Within PET-OMat-S (machine-learned potential), PbSnGe2 (P-4m2) is found to have a V/N of 31.8 A^3/atom.

In the lab, VN (cubic, Fm-3m) shows a formation enthalpy of -217.1 kJ/mol (298 K). Within DFT-PBE, WC-type vanadium nitride is found to have a ΔE_f of -1.25 eV atom⁻¹.

Within DFT-PBEsol, an isolated sheet of SnTi2TeS2Se3 (remark: doubtful) is found to have a WF of 5.45 eV.

Cs2Se (cesium selenide) (P63/mmc) was studied in DFT-PBEsol, where its ΔE_f equals -1.05 eV atom⁻¹.

TiNbGeSi3 (C2) (+1% uniaxial strain parallel to [100]) was studied in SevenNet-0 (machine-learned potential), where its V/N equals 15.1 A^3/atom.

Within DFT-r2SCAN, ordered Ta0.125Nb0.875N (Pmm2) (+1.5% uniaxial strain parallel to [010]) is found to have a near-Fermi-level density of states (DOS, window half-width ≈ 0.4 eV) of 0.170 states/eV per atom, an E_strain of 4.235 meV/atom and an applied uniaxial stress (σ > 0 for tension) of 8.864 GPa.

sulvanite-type copper tantalum selenide (+2.4% uniaxial strain parallel to [111]) was studied in PET-OMat-S (machine-learned potential), where its E_strain equals 1.679 meV/atom and its applied uniaxial stress (σ > 0 for tension) equals 0.992 GPa.

Within DFT-PBE, ordered Hf0.5Zr0.5GeO4 (I-4) (biaxial ε_∥ = -4.5%, (001) plane) is found to have a V/N of 10.2 A^3/atom.

NaLiCu2Se2 (P4mm) was studied in DFT-HSE06, where its computed electronic band gap equals 1.53 eV.

Within PET-MAD-S 1.6 (machine-learned potential), PbSi2CGe2 (P3m1) is found to have a softest optical mode frequency at q = 0 (negative if unstable) of 61.00 cm⁻¹.

Within DFT-PBE, HgIn (R-3m) (-2.25% equibiaxial strain in (0001), other strain components zero) (remark: doubtful) is found to have an E_strain of 5.227 meV/atom.

B3P2Sb (Imm2) was studied in DFT-PBE, where its computed electronic band gap equals 0.56 eV.

Within DFT-PBE, Al6PAs5 (P3m1) (at the lattice parameters of Ga6PAs5) is found to have a mean nearest-neighbor separation of 2.459 Å and an avg. NN distance at the Al site (4 neighbors) of 2.471 Å.

Experimentally, Sr2GaNbO6 (I4/m) has a band gap of 3.8 eV (powder, diffuse reflectance). Sr2GaNbO6 (Fm-3m) was studied in DFT-HSE06, where its computed direct band gap equals 4.910 eV.

Ta2WCN2 (P3m1) was studied in DFT-PBEsol, where its V/N equals 10.6 A^3/atom.

LiGaHf2O6 (Pmm2) was studied in DFT-PBE, where its computed electronic band gap equals 1.76 eV.

Fe3Co (R-3m) was studied in PET-OMat-S (machine-learned potential), where its V/N equals 10.7 A^3/atom.

Within DFT-r2SCAN, Mn3ZnCr8O16 (C222) is found to have a net magnetization of 0.18 μB/atom.

Within DFT-PBE, Zr2Ni2ZnGe (Amm2) is found to have a unit-cell parameter a of 8.201 Å, a unit-cell parameter b of 5.129 Å, a c of 8.809 Å, a crystallographic density D_x of 7.849 g cm⁻³, a mean nearest-neighbor separation of 2.608 Å and a shortest Zr–neighbor distance in the first coordination shell of 2.822 Å.

Within DFT-PBEsol, Pb3Zr2Se7 (I4/mmm) is found to have a ΔE_f of -0.67 eV atom⁻¹.

ordered Cd0.5Zn0.5Te (P3m1) was studied in DFT-PBEsol (remark: without LO-TO splitting), where its highest-frequency Γ mode without LO–TO splitting equals 175 cm⁻¹.

In the lab, LiZnPO4 (Cc) shows a volume of 12.02 Å³/atom (diffraction). Within SevenNet-0 (machine-learned potential), LiZnPO4 (lithium zinc phosphate) (Pnma) is found to have a V/N of 10.5 A^3/atom.

Experimentally, PbS0.5Se0.5 (alloy, Fm-3m) has a band gap of 0.33 eV (300 K). Within PBEsol0, ordered PbS0.5Se0.5 (P3m1) is found to have a computed electronic band gap of 2.22 eV.

Within DFT-PBE, Cr2MnAs (I-4) is found to have a unit-cell parameter a of 9.323 Å and a c of 4.757 Å.

Within SevenNet-0 (machine-learned potential), HfMo2Cr (P2/m) (under +3.38% shear between [010] and [100]) (remark: doubtful: it relaxed to a cell whose proportions differ from the given one's by over 8%) is found to have an E_strain of 1.850 meV/atom and a σ_shear of 1.074 GPa.

Ge3S2Te (I4/mmm) was studied in DFT-PBE (remark: doubtful: so small a gap may close between the k-points), where its computed electronic band gap equals 0.06 eV.

Within DFT-PBEsol, ordered Hf0.5Zr0.5Si0.75Ge0.25 (Pm) is found to have a crystallographic density D_x of 8.405 g cm⁻³, a mean nearest-neighbor separation of 2.581 Å, a unit-cell parameter a of 5.273 Å, a unit-cell parameter b of 3.746 Å, a c of 7.442 Å and a β (conventional cell) of 110.6 °.

Within r²SCAN+rVV10, SnMoTe4 (P3m1) is found to have a near-Fermi-level density of states (DOS, window half-width ≈ 0.2 eV) of 0.548 states/eV per atom.

LiFeHf2O6 (Amm2) was studied in DFT-PBEsol (remark: not the ground state), where its net magnetization equals 0.50 μB/atom.

Within DFT (LDA), Pb2SnS2Te (Immm) is found to have a V/N of 26.4 A^3/atom.

Within DFT-PBEsol, VFeSb (F-43m) (on the lattice of NbFeSb) is found to have a bulk elastic modulus of 118 GPa.

In2GaTe2Se (Immm) was studied in PET-MAD-S 1.6 (machine-learned potential), where its ΔE_f equals -0.38 eV atom⁻¹.